r2SCAN meta-GGA predicts that a neutral phosphorus vacancy defect (v(P)) (site 3 of 4) in monoclinic Ga5P4Sb (space group Cm, #8) (supercell size: 30 atoms) has a mean outward displacement of first-shell atoms from the defect site of -0.157 Å and a max. displacement of host atoms of 0.502 Å.
rev-vdW-DF2 predicts that tetragonal Ba2Ag3Se2S2 (space group I4/mmm, #139) has a density of states within about 0.2 eV of the Fermi energy of 0.226 states/eV per atom.
r2SCAN meta-GGA gives P substituting for N (site 3 of 5) in Ga7AlN5As3 (space group P1) (1 in 10) a density of states within about 0.4 eV of the Fermi energy of 0.067 states/eV per atom.
r2SCAN+rVV10 predicts that B substituting for Cu in CuSiO3 (space group Pmma) (1 in 8) (remark: not the ground state) has a substitution energy of 0.24 eV.
SevenNet-0+D3(BJ) (machine-learned potential) gives a (11-20)-oriented surface of trigonal Ba2CdZnO2S2 (space group P3m1, #156) (10.2 Å slab) a specific surface energy of 0.60 J/m2.
r2SCAN meta-GGA predicts that a (11-20)-oriented surface of trigonal Ca2MgO3 (calcium magnesium oxide) (space group P-3m1, #164) (6.5 Å slab) has a calculated direct gap E_g,dir of 2.868 eV.
r2SCAN meta-GGA gives W substituting for Au in β-Ti3Au (space group Pm-3n) (25% W) a lattice parameter a of 5.089 Å, an average distance from the dopant site to its 12 nearest neighbors of 2.804 Å and a lattice volume change on a per-atom basis of 0.316 %.
As measured, undoped CuCNS (beta, hexagonal (rhombohedral), R3m) has a band gap of 3.6 eV (powder, UV-visible absorption). HSE06 hybrid DFT gives a tellurium-on-sulfur substitution (Te(S)) in β-CuCNS (space group R3m, #160) (1/8 substitution) a calculated largest E_g near the Fermi energy of 3.189 eV and a calculated E_LUMO − E_HOMO of 3.189 eV.